Computed values

[rev-vdW-DF2] V2CAs MAX phase: atomic volume = 11.8 Å³ per atom
[HSEsol] Ga2Au [Fm-3m, no. 225]: isotropic shear modulus = 26.5 GPa, tensile modulus (isotropic) = 72.9 GPa, isotropic transverse contraction ratio = 0.373, elastic constant C11 = 116 GPa, elastic constant C12 = 85.2 GPa, elastic constant C13 = 85.2 GPa
[BLYP] SmK3As2S8 [C2/c, no. 15]: ΔHf = -0.95 eV/atom
[DFT-HSE06] Cr2S3O12 [R-3, no. 148]: computed energy gap = 4.79 eV
[r2SCAN, corrected for spin-orbit coupling] rock-salt EuTe [Fm-3m]: ΔHf = -1.96 eV/atom; vs observed: formation enthalpy -389.9 kJ/mol (rock-salt, 298 K)
[r2SCANh] W3Eu2O12 [C2/c, no. 15]: magnetic moment per atom = 0.71 μB/atom
[DFT-r2SCAN] CsCl-type TlBr [Pm-3m, no. 221]: longitudinal acoustic velocity (vL) = 2.28 km s⁻¹; vs observed: longitudinal speed of sound 2.142 km/s (CsCl type, single crystal, 298 K, Hill average of single-crystal constants, ultrasonic pulse)
[PET-OMat, Reuss's bound at 300 K, on a structure that the potential relaxed and DFT didn't] YGG (Ga5Y3O12): bulk elastic modulus = 146 GPa; vs observed: bulk modulus 175 GPa (garnet, single crystal, from measured elastic constants, Brillouin scattering)
[HSE06+D3] zircon-type LuPO4 [I41/amd, no. 141]: isotropic shear modulus = 75.9 GPa, tensile modulus (isotropic) = 197 GPa, isotropic transverse contraction ratio = 0.301, elastic constant C11 = 315 GPa, elastic constant C12 = 32.6 GPa, elastic constant C13 = 107 GPa; vs observed: shear modulus 73.3 GPa (Hill average of elastic constants measured by Brillouin scattering), Young's modulus 192.1 GPa (Hill average of elastic constants measured by Brillouin scattering), Poisson's ratio 0.31 (Hill average of elastic constants measured by Brillouin scattering), C11 320 GPa (Brillouin scattering), C12 36 GPa (Brillouin scattering), C13 115 GPa (Brillouin scattering)
[rev-vdW-DF2] antifluorite Rb2S [Fm-3m]: unit-cell parameter a = 7.723 Å; vs observed: a = 7.65 Å (antifluorite)
[LAK] monoclinic As2Te3: atomic volume = 33.8 Å³ per atom; vs observed: volume 28.35 Å³/atom (300 K, diffraction)
[PBE+D3] pyrochlore Zr2Nd2O7: unit-cell parameter a = 10.703 Å; vs observed: a = 10.66 Å (pyrochlore, single crystal, 6 K, neutron diffraction)
[HSE06+D3] tetragonal GaAgS2: bulk elastic modulus = 73 GPa; vs observed: bulk modulus 66.8 GPa
[rVV10] CsDyZnTe3 [Cmcm]: ΔHf = -1.08 eV/atom
[DFT (LDA)] cubic SrTiO3 [Pm-3m]: elastic constant C33 = 384 GPa, elastic constant C44 = 119 GPa, elastic constant C66 = 119 GPa; vs observed: C44 123.6 GPa (single crystal, 293 K, ultrasonic)
[RPBE] InCsCl3 [I4/m, no. 87]: unit-cell parameter a = 8.100 Å, unit-cell parameter c = 11.585 Å